Within r²SCAN, MgZn2Se3 in Imm2 is found to have a lattice parameter a of 4.064 Å, a unit-cell edge length b of 12.21 Å, a cell parameter along the c axis of 5.769 Å, a density of 4.547 g/cm^3, an avg. NN distance rNN of 2.471 Å and a minimum atomic pair distance r_min of 2.455 Å. Within LDA, a 2D slab of orthorhombic GeSe (2-layer stack) is found to have a calculated direct gap Eg,dir of 0.941 eV. When GeSe (Pnma) is measured, the smallest direct gap is 1.52 eV (nanostructure, 4 layers, diffuse reflectance). KH2P in P21/m was studied in MACE-MPA-0+D3(BJ) (machine-learned potential), where its E_f equals -0.35 eV atom⁻¹. A sheet of TiZrTe4 in P2/m (2 layers) was studied in LDA, where its work function equals 5.19 eV. Within GGA-PBE, ReW2MoO12 in P4mm is found to have a V/N of 14.1 Å^3/atom. Antimony on the silicon site (SbSi) in Ni2SiO4 spinel (1/4 substitution) was studied in HSE06, where its calculated largest Eg near the Fermi energy equals 1.055 eV, its calculated E_LUMO − E_HOMO equals 0.727 eV, its net magnetic moment of the simulation cell (spin only) equals 15 μ_B and its largest on-site spin moment equals 1.698 μ_B. Ti2ZnSi(110) in Pmmm (4.5 Å thick) was studied in GGA-PBE, where its density of states N(E) averaged over approximately EF ± 0.2 eV equals 1.198 states/eV per atom. Within GGA-PBE, a neutral vacant nitrogen site (VN) (site 6 of 8) in Sn3GeSi2N8 in Pm (vs. pure elements, 28 atoms/cell) (remark: doubtful: it includes the strain energy of another functional's geometry) is found to have a defect formation enthalpy ΔHf of 1.26 eV. Within HSE06@PBE, phosphorus on the nitrogen site (PN) (site 5 of 6) in Ga5AlN6 in P3m1 (1/24 substitution) is found to have a calculated largest Eg near the Fermi energy of 2.614 eV and a calculated E_LUMO − E_HOMO of 2.614 eV. The (100) surface of RuO2 in P42/mnm (4.5 Å film) was studied in GGA-PBE, where its E_surf equals 1.41 J/m2. A (10-10) slab of ZnO (~11 Å thick, outermost Zn replaced by Mn) was studied in GGA-PBE, where its avg. NN distance rNN equals 1.965 Å, its thickness between the outermost atoms equals 9.551 Å and its substituent–host nearest-neighbor distance in the film equals 1.893 Å. Within PET-OMAD-S (machine-learned potential), In3Ga3P5As in P1 is found to have a V/N of 23.1 Å^3/atom. Within rSCAN, Y2AsBr3 in P4/mmm is found to have a density of states N(E) averaged over approximately EF ± 0.4 eV of 0.210 states/eV per atom. Within GGA-PBEsol, the (001) surface of reidite (ZrSiO4) in I41/a (5.2 Å film) is found to have an electron affinity (EA) of 3.24 eV. YInSSe2 in R3m was studied in PBE+D3(BJ), where its calculated band gap equals 1.33 eV. A neutral hydrogen interstitial (H(i)) in SnSi5C6 in P3m1 (48-atom supercell) was studied in LDA, where its largest host-atom relaxation distance equals 0.262 Å. Within LDA, Co2AsSb(010) in Cm (16.4 Å thick) (remark: doubtful: it includes the strain energy of another functional's geometry) is found to have an E_surf of 1.59 J/m2. InScO3(100) in C2/m (5.7 Å thick) was studied in LDA, where its electron affinity (EA) equals 4.37 eV. Tin on the magnesium site (SnMg) in Ca2Mg3In in R-3m (1/12 substitution) was studied in GGA-PBEsol, where its density of states N(E) averaged over approximately EF ± 0.4 eV equals 0.581 states/eV per atom. A neutral vacant molybdenum site (VMo) (site 2 of 3) in PtMo3Se8 in Pmm2 (24-atom supercell) was studied in rev-vdW-DF2, where its density of states N(E) averaged over approximately EF ± 0.4 eV equals 0.316 states/eV per atom. The (111) surface of Ni in Fm-3m (8.1 Å film) was studied in LDA (VWN), where its magnetic moment equals 0.66 μB/atom. Within PET-OMAD-S (machine-learned potential), Rh2LiAuPb8 in P422 is found to have a V/N of 22.9 Å^3/atom. A neutral vacant selenium site (VSe) (site 2 of 7) in Sn2Mo2SSe7 in P3m1 (vs. pure elements, 36 atoms/cell) was studied in PET-OMat-S (machine-learned potential) (remark: doubtful: it includes the strain energy of another functional's geometry), where its defect formation enthalpy ΔHf equals 2.49 eV. Bi substituting for Te (next to 2 Ga) in AlGaS2Te in Imm2 (1 in 6) was studied in r²SCAN, where its lattice parameter a equals 7.088 Å, its unit-cell edge length b equals 7.178 Å, its cell parameter along the c axis equals 10.18 Å, its average of the 2 shortest interatomic distances from the doping site equals 2.706 Å and its relative change in mean atomic volume equals 0.295 %.